DFT results

Crystal	Space group	System	Theory	Remark	Result	experiment
Ni15Al4Ge	P4/mmm	-	CHGNet 0.3.0 (machine-learned potential)	-	average volume per atom 11.3 Å³/atom	-
AuBi2	Fm-3m	-	PBEsol	-	average DOS within approximately ±0.2 eV of the Fermi level 0.273 states/eV per atom; mean Fermi speed 12.53 10⁵ m/s	-
ordered CdS0.5Se0.5	P3m1	-	Stillinger-Weber (force field)	-	average volume per atom 26.2 Å³/atom	-
TiSTe	-	atomically thin sheet, +3% uniaxial strain along the shortest lattice vector	PBE	doubtful	electron work function 4.99 eV	-
ordered Si0.375Ge0.625	Pm	+2% (010) biaxial strain	PBEsol	-	distance from silicon to the furthest atom in its first coordination sphere 2.465 Å; relative change in the (010) interplanar spacing -0.985 %	-
ordered Ge0.25Si0.75	P3m1	at 1.5 GPa	r2SCAN	-	average volume per atom 20.4 Å³/atom	-
antiperovskite Sc3InN	-	-	PBE	-	average volume per atom 17.8 Å³/atom	volume 17.60 Å³/atom (diffraction)
In3GaAl2N6	P3m1	+0.75% uniaxial strain along [1-100]	PBEsol	-	calculated E_gap 0.34 eV	-
AlB5N4P2	Cm	-	rev-vdW-DF2	-	formation energy -0.49 eV/atom	-
Hf2As2S	P-3m1	-	r2SCAN	-	electron effective mass 0.36 m0	-
RbYOTe	Pmm2	-	PBEsol	-	lowest zone-center optical phonon frequency (negative if imaginary) 49.59 1/cm	-
ScBiFe2O6	R3	+4.5% (0001) biaxial strain	PBEsol	doubtful: the run may have ended in a false, metastable or unconverged electronic or spin state	magnetization M 0.93 Bohr magnetons per atom	-
α-tin	Fd-3m	-	PBEsol	-	average volume per atom 34.8 Å³/atom	volume 34.19 Å³/atom (diffraction)
Zr2Fe	I4/mcm	-	LDA	without LO-TO splitting	ω_max(Γ) 263 1/cm	-
BAlPSb	R3m	at 4 GPa	PBEsol	-	average volume per atom 16.9 Å³/atom	-
ordered Hf0.5Zr0.5O2	P2_1/c	-	PBEsol	-	lattice parameter along the a axis 5.816 Å; cell parameter along the b axis 4.838 Å; unit cell dimension c 5.815 Å; density 7.337 g/cm3; average nearest-neighbor distance ⟨d_NN⟩ 2.085 Å; β (conventional cell) 112.6 deg	-
GeSi5	P2/m	at 3 GPa	LDA	-	average volume per atom 19.3 Å³/atom	-
Sr2TiSnO6	P4/mmm	-	revPBE	-	formation energy -2.57 eV/atom	-
Sr2RuSnO6	I4/m	uniaxial ε_[100] = +2.4%, ε_⊥ = 0	vdW-DF-C09	not the ground state	magnetization M 0.20 Bohr magnetons per atom	-
scandium tantalate	Cmc2_1	-	LDA	doubtful	electron effective mass 2.13 m0	-
germanium monosulfide	R3m	-	PBE	-	second-order elastic constant C13 23.35 GPa; second-order elastic constant C33 35.21 GPa; second-order elastic constant C44 36.44 GPa; ν_H 0.207; polycrystalline longitudinal elastic wave velocity v_l 4.252 km/s; speed of sound (shear waves, polycrystal) 2.584 km/s	-
CaLi2	I4/mmm	-	PBE	-	average DOS within approximately ±0.2 eV of the Fermi level 0.791 states/eV per atom	-
ordered In0.5Ga1.5O3	R3	-1.5% (0001) biaxial strain	LDA	-	relative change in the (0001) interplanar spacing 1.330 %	-
Pb3Si5	Pmm2	-2% (001) biaxial strain	r2SCAN	-	average volume per atom 26.5 Å³/atom	-